Simulation summary

ordered In0.75Ga0.25Te0.25Se0.5S0.25 (space group Pm, no. 6) | PET-MAD-S 1.6 (machine-learned potential) | E_f: -0.55 eV per atom
AgSbF6 (space group R-3, no. 148) | r2SCAN meta-GGA (remark: doubtful: it relaxed to a cell whose proportions differ from the given one's by over 8%; without LO-TO splitting) | highest-frequency Γ mode without LO–TO splitting: 631 1/cm
ordered Cd0.5Hg0.5S (space group Cm, no. 8), lattice fixed to that of MgHgS2 | N12 | calculated minimum direct band gap: 0.666 eV
Zn2Al3GaO8 (space group R-3m) | r2SCAN+D4 | E_f: -2.72 eV per atom
ordered Ta1.5Nb1.5Pt (space group R32, no. 155) | LDA (VWN) | calculated bandgap: 0.00 eV
CaTiO3 (space group R-3, no. 148) | HSE06 hybrid DFT | calculated bandgap: 5.45 eV [measured: CaTiO3 (Pnma): band gap = 3.4 eV (single crystal)]
IrCu2Zn (space group I4/mmm, no. 139) | TM | DOS near EF (about ±0.2 eV): 0.601 states/eV per atom | average band velocity magnitude at EF: 4.005 10⁵ m/s
PdCuZn (space group I4mm, no. 107) | PET-OMAD-S (machine-learned potential) (remark: without LO-TO splitting) | highest-frequency Γ mode without LO–TO splitting: 208 1/cm
Sn2PbGeSe2Te2 (space group Pm) | r2SCAN+rVV10 | cell volume per atom: 29.3 Å^3/atom
ordered Ga0.25Al0.75N (space group Amm2, no. 38) | r2SCAN meta-GGA | ρ_calc: 4.024 g/cc | average nearest-neighbour interatomic distance: 1.895 Å | unit-cell edge length a: 3.114 Å | lattice constant b: 6.227 Å | lattice parameter c: 8.798 Å | ⟨dNN⟩ (N site, 4-fold coordination): 1.906 Å
Sn2PbSi (space group C2/m, no. 12) | HSE06 hybrid DFT | cell volume per atom: 32.1 Å^3/atom
Ti3Nb3W2Al4 (space group I4/mmm, no. 139) | r2SCAN-L | cell volume per atom: 16.4 Å^3/atom